Calculated properties

Compound; Symmetry; System; Functional; Remark; Result; measured
FeSe (iron selenide); -; 2D form; PBE; doubtful; "cell parameter a 3.678 Å; mean nearest-neighbour distance 2.304 Å; thickness excluding van der Waals radii 2.774 Å"; -
TaVO5 (tantalum vanadium oxide); P21/m; (010) biaxial strain, ε = +3%; r2SCAN; -; "cell parameter a 4.034 Å; lattice parameter b 3.642 Å; c-axis lattice parameter 12.77 Å; ρ 5.520 g/cc; mean nearest-neighbour distance 1.785 Å; smallest first-neighbour distance of tantalum 1.825 Å"; -
InAlPSb; Pmm2; +1.5% uniaxial strain along [100]; PBEsol; -; "cell parameter a 4.268 Å; lattice parameter b 4.270 Å; c-axis lattice parameter 5.960 Å; ρ 4.502 g/cc; mean nearest-neighbour distance 2.530 Å; smallest first-neighbour distance of aluminum 2.451 Å"; -
TiO2 (titanium oxide); Fd-3m; -; PBE; -; "cell parameter a 8.404 Å; ρ 1.788 g/cc; mean nearest-neighbour distance 1.820 Å; smallest first-neighbour distance of titanium 1.820 Å; longest Ti–neighbour distance in the first coordination sphere 1.820 Å"; TiO2 (tetragonal): density = 4.23 g/cm³ (298 K)
TaNbN; P31m; -; r2SCAN; -; "cell parameter a 5.299 Å; c-axis lattice parameter 4.958 Å; ρ 11.89 g/cc; mean nearest-neighbour distance 2.152 Å"; -
HfWN2 (hafnium tungsten nitride); P3m1; -; r2SCAN; -; "cell parameter a 3.155 Å; c-axis lattice parameter 6.082 Å; ρ 12.36 g/cc; mean nearest-neighbour distance 2.003 Å"; -
Co6Cu intermetallic; R-3m; (0001) biaxial strain, ε = -1%; PBEsol; -; "cell parameter a 2.431 Å; c-axis lattice parameter 42.60 Å; ρ 9.533 g/cc; mean nearest-neighbour distance 2.422 Å; smallest first-neighbour distance of cobalt 2.416 Å; longest Co–neighbour distance in the first coordination sphere 2.530 Å"; -
RbBe2BO3F2; R32; -; PBE; -; "cell parameter a 4.475 Å; c-axis lattice parameter 20.52 Å; ρ 2.804 g/cc; mean nearest-neighbour distance 1.624 Å"; a = 4.439, c = 19.82 Å (293 K, diffraction)
Pb3ZrTi2O9 (lead zirconium titanium oxide); Pmm2; (001) biaxial strain, ε = -1%; PBEsol; -; "cell parameter a 3.918 Å; lattice parameter b 11.65 Å; c-axis lattice parameter 4.387 Å; ρ 7.899 g/cc; mean nearest-neighbour distance 2.011 Å; smallest first-neighbour distance of titanium 1.752 Å"; -
GeSb2Se2Te2; R3m; (0001) biaxial strain, ε = -1.6%; rev-vdW-DF2; -; "cell parameter a 4.095 Å; c-axis lattice parameter 40.62 Å; ρ 6.159 g/cc; mean nearest-neighbour distance 2.863 Å; smallest first-neighbour distance of tellurium 2.797 Å; longest Te–neighbour distance in the first coordination sphere 3.174 Å"; -
ordered Ba0.5Sr0.5F2; P4/nmm; (001) biaxial strain, ε = +0.5%; PBEsol; -; "cell parameter a 4.217 Å; c-axis lattice parameter 11.92 Å; ρ 4.714 g/cc; mean nearest-neighbour distance 2.567 Å; smallest first-neighbour distance of strontium 2.533 Å; longest Sr–neighbour distance in the first coordination sphere 2.538 Å"; -
VTe2 (vanadium telluride); -; 2D form; PBE; -; "cell parameter a 3.605 Å; mean nearest-neighbour distance 2.708 Å; thickness excluding van der Waals radii 3.465 Å; smallest first-neighbour distance of tellurium 2.708 Å; longest Te–neighbour distance in the first coordination sphere 2.708 Å"; -
ordered Ba1.5Sr0.5ZrNbO6; I4mm; -; PBEsol; -; "cell parameter a 5.818 Å; c-axis lattice parameter 16.46 Å; ρ 6.317 g/cc; mean nearest-neighbour distance 2.208 Å; smallest first-neighbour distance of barium 2.885 Å; longest Ba–neighbour distance in the first coordination sphere 2.973 Å"; -
Ba2ScTaO6 (barium scandium tantalum oxide); Amm2; uniaxial strain ε = +1% along [010]; PBE; -; "cell parameter a 8.367 Å; lattice parameter b 5.935 Å; c-axis lattice parameter 5.884 Å; ρ 6.780 g/cc; mean nearest-neighbour distance 2.167 Å; smallest first-neighbour distance of oxygen 1.952 Å"; -
Eu3Au3Sb4 (europium gold antimonide); I-43d; -; PBE+U; -; cell parameter a 10.33 Å; -
trigonal Se; P3221; -; PBE+D3(BJ); -; "cell parameter a 4.061 Å; c-axis lattice parameter 5.133 Å; ρ 5.367 g/cc; mean nearest-neighbour distance 2.444 Å; smallest first-neighbour distance of selenium 2.444 Å; longest Se–neighbour distance in the first coordination sphere 2.444 Å"; a = 4.364, c = 4.959 Å (trigonal A8, 298 K), density = 4.819 g/cm³ (hexagonal, 293 K)
ordered Cd0.25Zn0.25Hg0.5Te; P-42m; uniaxial strain ε = +2% along [001]; PBEsol; -; "cell parameter a 6.354 Å; c-axis lattice parameter 6.529 Å; ρ 6.863 g/cc; mean nearest-neighbour distance 2.717 Å; smallest first-neighbour distance of cadmium 2.811 Å; longest Cd–neighbour distance in the first coordination sphere 2.811 Å"; -
ordered Ge0.75Si0.25O2; C2/m; -; r2SCAN; -; "cell parameter a 8.695 Å; lattice parameter b 5.656 Å; c-axis lattice parameter 4.363 Å; ρ 5.788 g/cc; mean nearest-neighbour distance 1.823 Å; conventional unit cell angle β 90.18 °"; -
Bi2FeAlO6 (bismuth iron aluminum oxide); R-3; (0001) biaxial strain, ε = +1%; PBE; -; "cell parameter a 5.637 Å; c-axis lattice parameter 13.25 Å; ρ 8.157 g/cc; mean nearest-neighbour distance 2.053 Å; smallest first-neighbour distance of oxygen 1.944 Å; longest O–neighbour distance in the first coordination sphere 2.082 Å"; -
ordered Cs0.5K0.5HF2; I422; (001) biaxial strain, ε = +1.6%; PBEsol; -; "cell parameter a 6.020 Å; c-axis lattice parameter 7.241 Å; ρ 3.164 g/cc; mean nearest-neighbour distance 1.602 Å; smallest first-neighbour distance of cesium 2.961 Å; longest Cs–neighbour distance in the first coordination sphere 2.961 Å"; -
rock-salt TaC; Fm-3m; -3% uniaxial strain along [111]; PBEsol; -; "cell parameter a 4.425 Å; ρ 14.81 g/cc; mean nearest-neighbour distance 2.212 Å; smallest first-neighbour distance of tantalum 2.212 Å; longest Ta–neighbour distance in the first coordination sphere 2.212 Å; average lateral strain 0.894 %"; "unstrained TaC (NaCl type (B1), Fm-3m): a = 4.446 Å; unstrained TaC (cubic, Fm-3m): density = 14.5 g/cm³ (293 K)"
Gd3Co6Ge2; Im-3m; -; PBE+U; -; cell parameter a 8.875 Å; -
TiTaC2; P4/mmm; -; PBEsol; -; "cell parameter a 3.097 Å; c-axis lattice parameter 4.372 Å; ρ 10.01 g/cc; mean nearest-neighbour distance 2.186 Å; smallest first-neighbour distance of tantalum 2.186 Å; longest Ta–neighbour distance in the first coordination sphere 2.190 Å"; -
BaV4O8 (barium vanadium oxide); C2/m; -; PBE+U; -; "cell parameter a 10.26 Å; lattice parameter b 6.082 Å; c-axis lattice parameter 7.262 Å; conventional unit cell angle β 118.6 °"; -
FePt3Ni2; Pmmm; +1.5% biaxial strain in the (001) plane; PBE; -; "cell parameter a 2.758 Å; lattice parameter b 3.733 Å; c-axis lattice parameter 16.16 Å; ρ 15.13 g/cc; mean nearest-neighbour distance 2.662 Å; smallest first-neighbour distance of nickel 2.649 Å"; -
YInSc2Al2N6; C2; uniaxial strain ε = +1.6% along [010]; PBE; -; "cell parameter a 5.510 Å; lattice parameter b 9.677 Å; c-axis lattice parameter 5.506 Å; ρ 5.213 g/cc; mean nearest-neighbour distance 2.148 Å; smallest first-neighbour distance of indium 2.237 Å"; -
GeC3O8; C2; uniaxial strain ε = +2% along [100]; r2SCAN; -; "cell parameter a 6.039 Å; lattice parameter b 5.879 Å; c-axis lattice parameter 6.051 Å; ρ 3.659 g/cc; mean nearest-neighbour distance 1.404 Å; smallest first-neighbour distance of carbon 1.362 Å"; -
BaMgBiCl (barium magnesium bismuth chloride); P4/nmm; under an applied pressure of 0.5 GPa; PBEsol; -; "cell parameter a 5.610 Å; c-axis lattice parameter 8.833 Å; ρ 4.851 g/cc; mean nearest-neighbour distance 2.719 Å; smallest first-neighbour distance of barium 3.045 Å; longest Ba–neighbour distance in the first coordination sphere 3.625 Å"; -
Cu3SbSe4; I-42m; -; r2SCAN; -; "cell parameter a 5.665 Å; c-axis lattice parameter 11.29 Å; ρ 5.758 g/cc; mean nearest-neighbour distance 2.426 Å; smallest first-neighbour distance of selenium 2.399 Å; longest Se–neighbour distance in the first coordination sphere 2.610 Å"; a = 5.654, c = 11.256 Å (tetragonal), density = 6 g/cm³ (298 K, pycnometric)
Ti2Sn3S10 (titanium tin sulfide); C2/m; -; PBE+D3(BJ); -; "cell parameter a 21.56 Å; lattice parameter b 3.558 Å; c-axis lattice parameter 8.541 Å; ρ 4.074 g/cc; mean nearest-neighbour distance 2.470 Å; conventional unit cell angle β 106.0 °"; -
ordered TiTa0.5Nb0.5Ru2; P4/mmm; (001) biaxial strain, ε = +2%; PBEsol; -; "cell parameter a 4.463 Å; c-axis lattice parameter 6.069 Å; ρ 10.63 g/cc; mean nearest-neighbour distance 2.697 Å; smallest first-neighbour distance of ruthenium 2.695 Å; longest Ru–neighbour distance in the first coordination sphere 2.702 Å"; -
Zr2V3Fe9P7 (zirconium vanadium iron phosphide); P-6; -; PBE; -; "cell parameter a 9.139 Å; c-axis lattice parameter 3.582 Å"; -